formula & symmetry & system & functional & result & experiment \\
\hline
Al2O6SrTi & P4/mmm & - & r2SCAN meta-GGA & density 4.831 g/cm³; average distance from each atom to its closest neighbor 1.960 Å; length of lattice vector a 3.664 Å; lattice parameter c 7.308 Å; mean Al-site bond distance (CN = 6) 1.838 Å & - \\
AsPTa2 & P-6m2 & - & SevenNet-0 (machine-learned potential) & lowest zone-centre optic mode frequency (negative when imaginary) 107.2 1/cm & - \\
AuSScTe & R3m & - & DFT-LDA & ΔHf -0.7 eV atom⁻¹ & - \\
BiO2Rb & C2/c & - & PBEsol0 & calculated bandgap energy 3.8 eV & - \\
ScP & Fm-3m & - & PET-OMat-S (machine-learned potential) & mean atomic volume 19 Å³/atom & volume 18.74 Å³/atom (diffraction) \\
InN6Sc2Y3 & Cm & - & r2SCAN meta-GGA & CBM effective mass 0.35 m_0 & - \\
HfNb2N3 & Immm & on the lattice of HfZr2N3 & GGA-PBEsol & average distance from each atom to its closest neighbor 2.227 Å; mean Nb-site bond distance (CN = 6) 2.291 Å & - \\
L12 Ni3Pt & Pm-3m & at the lattice parameters of PtCu3 & GGA-PBEsol & single-crystal elastic constant C12 140.7 GPa; single-crystal elastic constant C44 114.5 GPa; maximum spin magnetic moment on a single atom 0.758 μB; νH 0.290; polycrystalline longitudinal sound velocity 4.869 km s⁻¹; shear sound speed (polycrystalline) 2.646 km s⁻¹ & - \\